Simulation summary

ordered Si0.5Sn0.5 (space group P3m1, trigonal) by GW (G₀W₀@PBE) => calculated E_g 0.58 eV
ordered Ga0.5Al0.5P (space group P-4m2, tetragonal), +0.5% (001) biaxial strain by DFT-PBE => frequency of the lowest Γ-point optical mode (negative values denote imaginary frequencies) 124.3 cm^-1, ⟨ε_∞⟩ 9.377, long-wavelength refractive index n_∞ averaged over polarisation directions 3.062
BaSrHfSnO6 (space group Pmmm, orthorhombic) by DFT-PBEsol (remark: doubtful) => hole effective mass m_h* harmonically averaged over directions 1.136 m₀
PdNiSi2 (space group Pmn21), +1% biaxial strain in the (100) plane by DFT-PBE => unit cell dimension a 3.363 Å, cell parameter along the b axis 5.494 Å, c-axis lattice parameter 5.985 Å, volumetric mass density 6.646 g/cc, nearest-neighbor distance averaged over all atoms 2.363 Å, minimum first-shell distance around Si 2.361 Å
Mg3Cd4SeTe6 (space group Cm, monoclinic) by DFT-PBEsol => cell volume per atom 32.6 A^3/atom
aluminum by DFT-PBE (remark: doubtful) => mean Fermi velocity ⟨v_F⟩ 14.40 10⁵ m/s
Li3Ge (space group Fm-3m, cubic) by DFT-r2SCAN => electronic density of states near the Fermi level (within about 0.2 eV) 0.324 states/eV per atom, mean Fermi velocity ⟨v_F⟩ 7.727 10⁵ m/s
Li2SnN2 (space group P-3m1), +2.25% shear strain between [0001] and [1-100] by DFT-PBEsol => energy relative to the unstrained structure 1.446 meV/atom, shear stress τ 2.054 GPa
lonsdaleite (C) (space group P63/mmc) by DFT-PBE => Θ_D (elastic) 2235 K [experiment: C (diamond, Fd-3m): Debye temperature 2230 K (limit as T approaches 0 K)]
B1 rubidium iodide by revPBE+D3(BJ) => cell volume per atom 50.6 A^3/atom [experiment: volume 49.21 Å³/atom (diffraction)]
Ni2AsBr (space group P-4m2, tetragonal), +3.6% strain applied along the [100] axis by WC => energy relative to the unstrained structure 5.015 meV/atom, σ_uniaxial (tensile > 0) 2.619 GPa
Ca3La3Sn2 (space group Pmmm, orthorhombic) by optB88-vdW => bulk modulus K 35 GPa
willemite-II Si3N4 (space group I-43d) by B3LYP => calculated lowest direct band-gap energy E_dir 6.312 eV [experiment: Si3N4 (Fd-3m): band gap 4.85 eV (powder, soft X-ray emission and absorption)]
SrMgSe2 (space group P4/mmm, tetragonal) by DFT-r2SCAN => hole effective mass m_h* harmonically averaged over directions 0.374 m₀
ordered SnS0.6Se1.4 (space group P3m1, trigonal), +1.5% (0001) biaxial strain by DFT (LDA) => cell volume per atom 23.9 A^3/atom
Ga2AlSbAs2 (space group P3m1), -2% uniaxial strain along [11-20] by PET-OMat-S+D3(BJ) (machine-learned potential) => energy relative to the unstrained structure 2.928 meV/atom, σ_uniaxial (tensile > 0) -1.855 GPa